First-principles data

When B20 CrGe in P213 (at 6 GPa) is calculated with GGA-PBEsol, the density of states within about 0.2 eV of the Fermi level is 0.997 states/eV per atom, the spin polarisation near the Fermi level is 20.69 % and the largest spin moment on one atom is 0.607 μB.
We ran MS-PBEl on ordered Hf0.75Zr0.25Fe in P4/mmm and found that its density of states within about 0.2 eV of the Fermi level is 0.178 states/eV per atom.
We ran MS-B86bl on Cr2PdSe6 in P-31m (under 2 GPa) and found that its density of states within about 0.2 eV of the Fermi level is 0.385 states/eV per atom, its spin polarisation near the Fermi level is 29.58 % and its largest spin moment on one atom is 2.795 μB.
When ditantalum nitride (Ta2N) in P-31m (uniaxially strained by -2.4% along [1-100]) is calculated with rev-vdW-DF2, the density of states within about 0.2 eV of the Fermi level is 0.356 states/eV per atom.
We ran PBEsol+D3(BJ) on Cu3TeO3F3 in R3 and found that its density of states within about 0.2 eV of the Fermi level is 0.542 states/eV per atom, its spin polarisation near the Fermi level is -77.33 % and its largest spin moment on one atom is 0.598 μB.
We ran rSCAN on TiNb2TaC4 in P2/m and found that its density of states within about 0.2 eV of the Fermi level is 0.325 states/eV per atom.
Measurements on unstrained Ni0.5Pt0.5 (alloy, Fm-3m) find an ordered moment of 0.28 μB (for Ni, magnetic diffuse neutron scattering). When PtNi in Pmmn (uniaxially strained by +2% along [001]) is calculated with optPBE-vdW, the density of states within about 0.2 eV of the Fermi level is 1.606 states/eV per atom, the mean Fermi velocity is 2.393 10⁵ m/s, the spin polarisation near the Fermi level is -61.20 %, the largest spin moment on one atom is 0.755 μB, the magnetocrystalline anisotropy (positive for an easy axis) is 0.652 meV/atom and the magnetocrystalline anisotropy per volume (positive for an easy axis) is 7.598 MJ/m³.
We ran optB88-vdW on MoCu5 in P-62m and found that its density of states within about 0.2 eV of the Fermi level is 0.537 states/eV per atom.